| Crystal | Space group | System | experiment | Method | Remark | Result |
|---|---|---|---|---|---|---|
| Al2PAs | R3m | - | - | r²SCAN+D3(BJ) | - | harmonic mean of the directional hole effective masses 0.341 m₀; VRH shear modulus G 48.42 GPa; E_VRH 122.1 GPa; elastic stiffness coefficient c11 159.3 GPa; elastic stiffness coefficient c12 53.27 GPa |
| Ca1 O6 Sn2 Sr1 | Fm-3m, cubic | - | - | MACE-MPA-0+D3(BJ) (machine-learned potential) | - | VRH shear modulus G 87.98 GPa; E_VRH 221.5 GPa; ΔE (vs. P4/mmm phase) 2.02 meV/atom; Poisson's ratio (Voigt–Reuss–Hill average) 0.259; speed of sound (longitudinal, polycrystalline) 6.884 km/s; transverse acoustic velocity v_T in polycrystalline form 3.927 km/s |
| Al1 Ga3 N5 P1 Sc2 | P3, trigonal | +3% isotropic strain within the (11-20) plane | - | DFT-LDA | - | computed direct gap E_g,dir 2.116 eV |
| face-centered cubic Nb | - | - | - | DFT (PBEsol) | - | N(E) within ~0.2 eV of E_F 1.499 states/eV per atom; mean magnitude of the group velocity on the Fermi surface 5.128 10⁵ m/s |
| 1T-NbSe2 | - | -3% equibiaxial strain in (0001), other strain components zero | - | PBE+D3(BJ) | - | average distance from each atom to its closest neighbor 2.576 Å; shortest center-to-vertex distance in the Nb coordination polyhedron 2.576 Å; maximum distance from Nb to its first-shell neighbors 2.576 Å |
| Pt1 S2 Se2 Sn1 | - | two-dimensional structure, biaxial strain ε_∥ = +0.8% | - | DFT (PBE) | doubtful: the result may have an error that comes from the set-up or the analysis | electron effective mass 0.51 m₀ |
| Al3 Cu1 | C2/m, monoclinic | - | - | PET-OMAD-S (machine-learned potential) | - | compression modulus 91 GPa |
| YAl2 | Fd-3m | at 1 GPa | - | r2SCAN meta-GGA | without LO-TO splitting | ω_max(Γ) 400 cm-1 |
| Mg6 S3 Se2 Te1 | P3m1, trigonal | - | - | DFT (PBE) | - | volumetric mass density 2.809 g/cm^3; average distance from each atom to its closest neighbor 2.523 Å; lattice parameter a 4.207 Å; unit-cell parameter c 20.35 Å; ⟨d⟩ from the Mg site to its 4 NNs 2.570 Å |
| CsBa2Br5 | I4/mcm | - | CsBa2Br5 (P21/c): volume 37.36 Å³/atom (diffraction) | PET-OMAD-S (machine-learned potential) | - | volume 37 Å3/atom |
| MnFe2Ni9 | P4/mmm | - | - | MACE-MPA-0 (machine-learned potential) | - | compression modulus 201 GPa |
| C1 Si1 Ta1 W1 | C2/m, monoclinic | +2.4% isotropic strain within the (001) plane | - | DFT (PBEsol) | - | N(E) within ~0.2 eV of E_F 0.426 states/eV per atom; E(ε) − E(0) 22.31 meV/atom; mean in-plane normal stress in the tension-positive convention 11.18 GPa |
| Cd1 Mg1 O4 Zn2 | Pm, monoclinic | - | - | r2SCAN meta-GGA | - | lattice parameter a 5.349 Å; unit-cell edge length b 3.315 Å; unit-cell parameter c 5.821 Å; volumetric mass density 5.332 g/cm^3; average distance from each atom to its closest neighbor 1.993 Å; β (conventional cell) 90.24 degrees |
| hexagonal WO3 | P6/mmm | - | WO3 (phase not stated): Debye temperature 380 K (1 to 55 K, calorimetric, heat capacity) | MACE-MPA-0 (machine-learned potential) | - | elastic Debye temperature θ_D 526.8 K |
| Cd1 Li2 Pt1 | F-43m, cubic | - | - | r2SCAN meta-GGA | without LO-TO splitting | ω_max(Γ) 361 cm-1 |
| ordered W0.5Mo0.5O3 | Cmm2, orthorhombic | uniaxial strain ε = +0.5% along [010] | - | DFT (PBE) | - | computed direct gap E_g,dir 1.224 eV |
| Na1 O4 Tc1 | I41/a, tetragonal | 3 GPa | - | BLYP | - | electron effective mass 2.54 m₀ |
| K1 Ni2 Se2 | I4/mmm, tetragonal | +2% isotropic strain within the (001) plane | unstrained K1 Ni2 Se2 (I4/mmm): volume 20.49 Å³/atom (300 K, diffraction) | r2SCAN meta-GGA | - | volume 20 Å3/atom |
| ordered WS1.5Te0.5 | P3m1, trigonal | uniaxial strain ε = -3.6% along [1-100] | - | GW (G0W0 from LDA) | - | computed direct gap E_g,dir 1.562 eV |
| AgBiPCl | - | sheet, +2% biaxial strain in its plane | - | DFT (PBEsol) | - | computed energy gap 0.2 eV |
| spinel MgCr2S4 | - | 5 GPa | - | HSE06 hybrid DFT | - | maximum site-projected spin moment 3.096 μB |
| C1 N7 Zr8 | C2/m, monoclinic | uniaxial strain ε = +2.4% along [100] | - | optB88-vdW | - | N(E) within ~0.4 eV of E_F 0.309 states/eV per atom |
| Ba1 Hf2 O6 Pb1 | P4/mmm, tetragonal | 5 GPa | - | DFT (PBE) | - | computed direct gap E_g,dir 3.718 eV |
| 3R-MoS2 | R3m, rhombohedral | -0.75% isotropic strain within the (0001) plane | unstrained MoS2 (P63/mmc): highest zone-centre phonon 470 cm⁻¹ (300 K, infrared reflectivity) | PBE+D3(BJ) | without LO-TO splitting | ω_max(Γ) 466 cm-1 |
| ordered Mg0.25Zn0.75Se | Pmm2, orthorhombic | - | - | MACE-MPA-0 (machine-learned potential) | - | compression modulus 53 GPa |
| AlB5P6 | Amm2 | - | - | PBE+D3(BJ) | - | lattice parameter a 6.830 Å; unit-cell edge length b 3.280 Å; unit-cell parameter c 17.50 Å; volumetric mass density 2.261 g/cm^3; average distance from each atom to its closest neighbor 1.882 Å |
| ordered InSe0.5S0.5 | Pmn21, orthorhombic | - | - | DFT (PBEsol) | - | ΔH_f -0.5 eV per atom |
| Hf3 N8 Si3 | Imm2, orthorhombic | 4 GPa | - | PET-OMAD-S+D3(BJ) (machine-learned potential) | - | volume 11 Å3/atom |
| Al3 C4 Zr2 | P63/mmc, hexagonal | - | - | DFT (PBE) | - | volume 12 Å3/atom |
| Sr2AlNbO6 | P4/mmm | - | - | DFT (PBE) | - | volume 12 Å3/atom |
| Cd1 Mg1 O6 Zn4 | P3m1, trigonal | uniaxial strain ε = +1% along [1-100] | - | DFT (PBEsol) | doubtful: the gap is so narrow that the bands may be inverted | harmonic mean of the directional hole effective masses 0.552 m₀ |
| Mo2 Nb1 Ti1 | Fm-3m, cubic | - | - | DFT (PBEsol) | - | N(E) within ~0.2 eV of E_F 1.087 states/eV per atom; mean magnitude of the group velocity on the Fermi surface 5.113 10⁵ m/s; VRH shear modulus G 50.37 GPa; E_VRH 139.9 GPa; elastic stiffness coefficient c11 317.8 GPa; elastic stiffness coefficient c12 155.5 GPa |